Formula	Space group	System	Functional	Volume [A^3/atom]	measured
Al₅PtCu₄	P4/mmm	-	PET-OMat-S (machine-learned potential)	13.6	-
4H-Ge	P6₃/mmc	+3% uniaxial strain along [0001]	LDA	23.1	unstrained Ge (Fd-3m): volume 22.63 Å³/atom (diffraction)
Mg3Au4Ga	P4/mmm	-	GGA-PBEsol	17.2	-
cassiterite (SnO₂)	-	-1.5% biaxial strain in the (100) plane	MACE-MPA-0 (machine-learned potential)	12.4	unstrained SnO2 (P42/mnm): volume 11.92 Å³/atom (diffraction)